Simulation summary

Formula	Space group	Case	measured	Theory	Remark	Result
rhombohedral AgAuBr6	R-3	-	-	WC	doubtful: it relaxed to a cell whose proportions differ from the given one's by over 8%	average volume per atom 25.6 Å³/atom
tetragonal LaSi2TaO8	I-4m2	-	-	PET-OMAD-S (machine-learned potential)	-	lowest ω_opt(Γ) (< 0 if imaginary) 116.9 cm⁻¹; lattice thermal conductivity (κ_xx + κ_yy + κ_zz)/3 at room temperature 4.066 W m⁻¹ K⁻¹; in-plane (⊥ c) lattice thermal conductivity at room temperature 3.435 W m⁻¹ K⁻¹; lattice thermal conductivity in the c direction at room temperature 5.327 W m⁻¹ K⁻¹; average lattice thermal conductivity of the isotopically pure crystal at room temperature 4.072 W m⁻¹ K⁻¹
monoclinic Cu3Ti2	C2/m	-	-	PBEsol	-	lowest ω_opt(Γ) (< 0 if imaginary) 132.6 cm⁻¹
orthorhombic W3TaSi8	Pmmm	-	-	HSE06	-	average volume per atom 13.6 Å³/atom
orthorhombic FeB2	Pnma	at a pressure of 15 GPa	-	PET-OMAD-S (machine-learned potential)	-	lattice thermal conductivity (κ_xx + κ_yy + κ_zz)/3 at room temperature 59.74 W m⁻¹ K⁻¹; average lattice thermal conductivity of the isotopically pure crystal at room temperature 62.00 W m⁻¹ K⁻¹
cubic CuPtCaSr	F-43m	-	-	PBEsol	-	C44 23.78 GPa; intraband plasma frequency ω_p (isotropic average) 5.080 eV; directionally averaged resistivity–mean free path product 13.05 10⁻¹⁶ Ω m²; VRH Poisson's ratio 0.315; polycrystalline longitudinal elastic wave velocity v_l 3.422 km s⁻¹; shear sound speed (polycrystalline) 1.780 km s⁻¹
inverse Heusler Mn2RuSn	F-43m	-0.5% biaxial strain in the (111) plane	-	r2SCAN	-	total magnetic moment per atom 2.00 Bohr magnetons per atom
orthorhombic VAlO4	Cmcm	-	-	PBEsol	-	mean long-wavelength refractive index 2.035
CaSr4	R-3m	-	-	HSE06	-	calculated band-gap energy 0.00 eV
orthorhombic Pd5NiGeSi2	Amm2	-	-	AM05	-	calculated band-gap energy 0.00 eV
tetragonal In2Ba3O6	I4/mmm	-	volume = 17.33 Å³/atom (diffraction)	PET-MAD-S 1.6 (machine-learned potential)	-	average volume per atom 17.4 Å³/atom
trigonal Ge4S2Se5Te	P3m1	-	-	r2SCAN+rVV10	-	average volume per atom 22.7 Å³/atom
orthorhombic ZnSr2O3	Pnma	-	-	rigid-ion Morse (force field)	-	lowest ω_opt(Γ) (< 0 if imaginary) 46.71 cm⁻¹
rhombohedral AlScCO	R-3m	-	-	PBEsol	without LO-TO splitting	highest-frequency Γ mode without LO–TO splitting 737 cm⁻¹
rhombohedral InBPSb	R3m	-	-	MACE-MPA-0 (machine-learned potential)	-	average volume per atom 22.7 Å³/atom
cubic ordered In0.75Ga0.25P	P-43m	-	-	PBEsol	-	average volume per atom 24.0 Å³/atom